{"formula": "La2WO6", "sg": "Pmn21", "xc": "rev-vdW-DF2", "me* [mₑ]": 1.42}
{"formula": "rutile-type RuO₂", "case": "+4.5% shear deformation between [110] and [001]", "xc": "r2SCAN", "electronic DOS in a window of about ±0.2 eV centered on the Fermi energy [states/eV per atom]": 0.511, "elastic strain energy [meV atom⁻¹]": 8.016, "shear stress τ [GPa]": 5.470}
{"formula": "Ga₂InPdLa", "sg": "Imm2", "case": "(100) biaxial strain, ε = +1.5%", "xc": "r2SCAN", "mean atomic volume [Å^3/atom]": 22.0}
{"formula": "Fe3Pd5", "sg": "P4/mmm", "case": "-2.4% uniaxial strain along [100], other dimensions held", "xc": "PET-OMat-S (machine-learned potential)", "elastic strain energy [meV atom⁻¹]": 10.76, "uniaxial tensile stress (negative in compression) [GPa]": -7.349}
{"formula": "Ag2In4BiSbS4", "sg": "C222", "xc": "r2SCAN", "D_calc [g/cm3]": 5.527, "average nearest-neighbor distance ⟨dNN⟩ [Å]": 2.605, "lattice parameter a [Å]": 6.162, "lattice parameter b [Å]": 17.94, "length of lattice vector c [Å]": 6.163, "average of the 4 shortest interatomic distances from the S site [Å]": 2.568}
{"formula": "ordered CdSe₀.₇₅Te₀.₂₅", "sg": "R3m", "xc": "evGW0@r2SCAN", "calculated bandgap energy [eV]": 1.08}
{"formula": "Sc₃Al₅", "sg": "Cmmm", "xc": "PET-OMAD-S (machine-learned potential)", "formation energy per atom [eV atom⁻¹]": -0.42}
{"formula": "CuCoCaSi₂", "sg": "I4̄m2", "xc": "r2SCAN", "remark": "doubtful: a missing or small moment may come from starting with too little spin, or none", "elastic tensor component C33 [GPa]": 181.4, "elastic tensor component C44 [GPa]": 73.63}
{"formula": "NbNi7", "sg": "Fm-3m", "xc": "PBEsol", "D_calc [g/cm3]": 9.367, "average nearest-neighbor distance ⟨dNN⟩ [Å]": 2.509, "lattice parameter a [Å]": 7.095, "average of the 12 shortest interatomic distances from the Nb site [Å]": 2.509}
{"formula": "In₂AlPdRh₂Zr₃", "sg": "Amm2", "xc": "HSE06", "electronic DOS in a window of about ±0.2 eV centered on the Fermi energy [states/eV per atom]": 0.381}
{"formula": "Al₂ZnO₄", "sg": "I4₁/amd", "case": "with the lattice vectors of ZnV₂O₄", "xc": "HSE06", "onset of the high-absorption region (α ≥ 10/μm) [eV]": 5.548, "reflectance at 589 nm [%]": 8.162, "index of refraction n for 589 nm light": 1.800, "589 nm extinction coefficient": 0.000, "index of refraction n for 193 nm light": 2.036, "193 nm extinction coefficient": 0.233, "observed": "unstrained Al2ZnO4 (Fd-3m): refractive index 1.805 (at 589 nm)"}
{"formula": "KBaHgSb", "sg": "P42/mmc", "xc": "PBEsol", "median ħω of optical transitions [eV]": 1.559, "energy relative to the ordered F4̄3m structure [meV atom⁻¹]": 14.34}
{"formula": "In₆AgCuNi₄", "sg": "P2/m", "case": "under uniaxial strain of +0.8% in the [100] direction", "xc": "r2SCAN", "mean atomic volume [Å^3/atom]": 18.2}
{"formula": "Bi3NbO7", "sg": "C2221", "case": "+0.8% biaxial strain in the (010) plane", "xc": "HSE06", "calculated direct band gap [eV]": 3.189}
{"formula": "Au₅Pt₃", "sg": "Cmmm", "xc": "EAM (force field)", "remark": "doubtful: it relaxed to a cell whose proportions differ from the given one's by over 8%", "bulk modulus B0 [GPa]": 199}
{"formula": "Al₄GeSb₂Se", "sg": "I4̄2m", "case": "with the lattice vectors of Ga₄GeSb₂Se", "xc": "TPSS", "calculated direct band gap [eV]": 0.862}
{"formula": "MnTe", "sg": "F4̄3m", "case": "(111) biaxial strain, ε = +0.75%", "xc": "r2SCAN", "mean atomic volume [Å^3/atom]": 32.7, "observed": "unstrained MnTe (P63/mmc): volume 25.25 Å³/atom (diffraction)"}
{"formula": "half-Heusler PbPtZr", "xc": "r2SCAN", "mean atomic volume [Å^3/atom]": 22.5}
{"formula": "FeNb2S6", "sg": "Cm", "case": "+0.8% uniaxial strain along [010]", "xc": "HSE06+D3", "remark": "doubtful", "me* [mₑ]": 0.82}
{"formula": "MoZrSe₂Te₂", "sg": "P3̄m1", "xc": "HSE06", "calculated bandgap energy [eV]": 0.00}
{"formula": "rutile-type TaO₂", "case": "biaxially strained by -3.6% in the (110) plane, cell otherwise fixed", "xc": "PBEsol", "calculated bandgap energy [eV]": 0.00, "observed": "TaO2 (P42/mnm): band gap 0.3 eV (film, spectroscopic ellipsometry)"}
{"formula": "Sn₂Pd₂Nd", "sg": "I4/mmm", "case": "under uniaxial strain of -3% in the [100] direction", "xc": "HSE06", "remark": "doubtful", "electronic DOS in a window of about ±0.2 eV centered on the Fermi energy [states/eV per atom]": 0.451, "spin polarization near EF [%]": -5.41}
{"formula": "Rh3CuAl2", "sg": "P3m1", "xc": "PBEsol", "lowest optical-branch frequency at the BZ center (negative for an imaginary mode) [cm^-1]": 63.04}
{"formula": "TiAlNaSe₄", "sg": "I4̄", "xc": "SevenNet-l3i5+D3(BJ) (machine-learned potential)", "elastic tensor component C44 [GPa]": 6.71, "Poisson's ratio from the Hill-averaged bulk and shear moduli": 0.395, "polycrystalline longitudinal sound velocity [km/s]": 2.712, "vt (polycrystal) [km/s]": 1.130, "elastic-constant Debye temperature TD [K]": 126.5}